With MACE-MPA-0 (machine-learned potential), we obtain for the (100) surface of monoclinic Ti$_3$CN$_2$ (space group P2$_1$/m) (10.5-Å-thick slab) a γ$_{surf}$ of 3.0 J/m^2.
With optB88-vdW, we obtain for the (010) surface of orthorhombic TiVSi$_4$ (space group Amm2) (5.2-Å-thick slab) (remark: doubtful: it includes the strain energy of another functional's geometry) a γ$_{surf}$ of 2.0 J/m^2.
With DFT-PBEsol, we obtain for the (010) surface of orthorhombic RuNiGe$_2$ (space group Pmc2$_1$) (6.2-Å-thick slab) a work function φ of 4.4 eV.
Calculations on the point defect Sb$_{\mathrm{W}}$ in trigonal MoWSe$_4$ (space group P$\bar{3}$m1) (1 out of 6) with rev-vdW-DF2 (remark: doubtful: it includes the strain energy of another functional's geometry) yield a substitution energy E$_{sub}$ of 4.3 eV.
With rev-vdW-DF2, we obtain for the point defect C$_{\mathrm{Ga}}$ in rhombohedral GaS (space group R$\bar{3}$m) (25% C doping) a calculated energy separation between the highest filled and lowest empty states of 0.000 eV.
Calculations on the (110) surface of tetragonal Li$_2$ClF (space group P4/mmm) (7.1-Å-thick slab) with AM05 yield a γ$_{surf}$ of 0.0 J/m^2.
Calculations on the (110) surface of B2 CoFe (space group Pm$\bar{3}$m) (8.0-Å-thick slab) with DFT-PBE yield an average DOS within approximately ±0.2 eV of the Fermi level of 0.655 states/eV per atom, a spin polarization near the Fermi level of -59.88 % and a highest spin moment of any atom of 2.890 μ_B.
Calculations on Al4P2AsSb (space group R3m) with DFT-PBE yield a volume per atom of 24 Å³/atom.
Calculations on the point defect Vac$_{\mathrm{As}}^{×}$ (site 5 of 6) in trigonal GaAlAs$_2$ (space group P3m1) (cell size N$_{atoms}$ = 36) with r2SCAN+D3(BJ) (remark: doubtful: the moment doesn't fit the electron count, so bands are partly filled on this k-mesh) yield a total spin moment m$_s$ of the cell of 0.868 μ_B and a highest spin moment of any atom of 0.090 μ_B.
Calculations on the (110) surface of B2 CoSi (5.9-Å-thick slab) with PET-OMat-S (machine-learned potential) yield a γ$_{surf}$ of 0.8 J/m^2.
With DFT-PBE, we obtain for w-InN a calculated width of the largest electronic gap close to E$_F$ of 0.206 eV and a calculated energy separation between the highest filled and lowest empty states of 0.000 eV. When it is measured, the band gap is 0.7 eV (photoluminescence).
Calculations on hexagonal BaSn$_5$ (space group P6/mmm) with SevenNet-0 (machine-learned potential) yield a volume per atom of 31 Å³/atom.